Crystal, Symmetry, System, Method, Cell volume per atom [Å3/atom], observed
zinc-blende aluminum arsenide, No. 216, +0.75% [111] uniaxial strain, PBEsol, 23.0, unstrained AlAs (F-43m): volume 22.67 Å³/atom (diffraction)